ordered Mg0.5Zn0.5O (space group R-3m), +3.6% shear strain between [0001] and [11-20]
functional: DFT-r2SCAN
mean distance to the nearest neighbour: 2.084 Å
shortest distance from Zn to its first shell of neighbours: 2.096 Å
longest distance from Zn to its first shell of neighbours: 2.187 Å

Zr3S5Se (space group R3)
functional: DFT (LDA)
lowest optical phonon at the zone centre (negative if imaginary): 70.18 cm⁻¹

ordered Sn0.75Ge0.25O2 (space group P-4m2), +2% biaxial strain in the (110) plane, other dimensions held
functional: r2SCAN+D3(BJ)-ATM
remark: without LO-TO splitting
highest zone-center phonon: 754 cm-1

TaBaO3 (space group P4/mmm)
functional: HISS+SOC
calculated band gap: 0.00 eV

SnZnK2Te4 (space group I-42m)
functional: DFT-PBEsol
remark: doubtful
mean electronic relative permittivity: 9.002
long-wavelength refractive index (mean over directions): 3.000

AgW5 (space group Cmmm)
functional: EAM (force field)
lowest optical phonon at the zone centre (negative if imaginary): 114.6 cm⁻¹

TaWMo2As4 (space group Amm2)
functional: optPBE-vdW
calculated band gap: 0.00 eV

Cd2Zn2S3Te (space group R3m), -1% biaxial strain in the (0001) plane
functional: MACE-MPA-0 (machine-learned potential)
remark: without LO-TO splitting
highest zone-center phonon: 301 cm-1

InSbS3 (space group C2/m), +1% biaxial strain in the (100) plane
functional: DFT (LDA)
volume: 23.5 Å³/atom

Cu2Ag4Sc2B (space group I4/mmm)
functional: DFT (LDA)
remark: doubtful: it includes the strain energy of another functional's geometry
formation energy: 0.07 eV/atom

BiZr2Sc2Sb (space group I4mm), on the lattice of Sc2Ti2BiSb
functional: DFT-PBEsol
density of states within about 0.2 eV of the Fermi level: 0.786 states/eV per atom

Bi3SbTe4S2 (space group Pm)
functional: HSE06+D3(BJ)
electron effective mass: 0.09 m_e

Lu4NO3 (space group Pm-3m)
functional: optB86b-vdW
formation energy: -2.73 eV/atom

AuMoHf2 (space group P4/mmm)
functional: DFT-PBEsol
bulk modulus: 165 GPa

Gd2Si2O7 (space group C2/m), at 20 GPa
functional: DFT-HSE06
magnetic moment: 1.27 μB/atom

InAgNi2 (space group P4/mmm)
functional: DFT-r2SCAN
remark: doubtful
mean Fermi velocity: 4.609 10⁵ m/s

MoWTi2Si2Ge6 (space group C2)
functional: r2SCAN+SOC
volume: 15.0 Å³/atom

zinc blende Sn0.5Ge0.5
functional: DFT-HSE06
density of states within about 0.2 eV of the Fermi level: 0.006 states/eV per atom

KCdClBr2 (space group P21/m)
functional: ωB97X
calculated smallest direct gap: 8.915 eV

cubic perovskite TaCsO3
functional: DFT-HSE06
volume: 13.8 Å³/atom

ordered CdSe0.5Te0.5 (space group P3m1)
functional: r2SCAN+rVV10+SOC
formation energy: -0.59 eV/atom

ordered Mg0.25Zn0.25Hg0.5Se0.25Te0.75 (space group Pmm2)
functional: DFT-PBEsol
shear modulus (Hill average): 15.01 GPa
Young's modulus (Hill average): 40.39 GPa
Poisson's ratio (Hill average): 0.346
longitudinal speed of sound in a polycrystal: 3.153 km/s
transverse speed of sound in a polycrystal: 1.531 km/s
elastic Debye temperature: 163.2 K

Cu5Sc (space group F-43m)
functional: MACE-MPA-0 (machine-learned potential)
shear modulus (Hill average): 49.30 GPa
Young's modulus (Hill average): 129.1 GPa
elastic constant C11: 165.7 GPa
elastic constant C12: 86.45 GPa
elastic constant C44: 57.06 GPa
Poisson's ratio (Hill average): 0.309

CdO (space group Pnma), on the lattice of HgO
functional: HSE06+D3(BJ)
highest zone-centre vibration of the computed cell: 573.5 cm⁻¹

Co3Si2 (space group R-3m)
functional: DFT (LDA)
magnetic moment: 0.11 μB/atom

CdSnSeTe (space group R-3m)
functional: DFT-PBEsol
volume: 26.5 Å³/atom

Sn2SiGe4C (space group Cm)
functional: DFT-PBEsol
bulk modulus: 73 GPa

AuCa (space group Cmcm)
functional: DFT-r2SCAN
volume: 28.2 Å³/atom

Nb (space group Fddd), +1.5% biaxial strain in the (010) plane
functional: GFN1-xTB (tight binding)
volume: 19.6 Å³/atom
experiment: unstrained Nb (Im-3m): volume 17.98 Å³/atom (diffraction)

TiMn2CdO6 (space group R3), on the lattice of CdMn2SnO6
functional: DFT-HSE06
lowest optical phonon at the zone centre (negative if imaginary): 113.1 cm⁻¹

Sn8AuAg (space group C222)
functional: BEEF-vdW
density of states within about 0.2 eV of the Fermi level: 0.489 states/eV per atom

MoNiAl2 (space group P4/mmm)
functional: DFT-HSE06
remark: doubtful: differences from other cells or methods may come from unequal k-meshes, smearings or other settings
lowest optical phonon at the zone centre (negative if imaginary): 135.2 cm⁻¹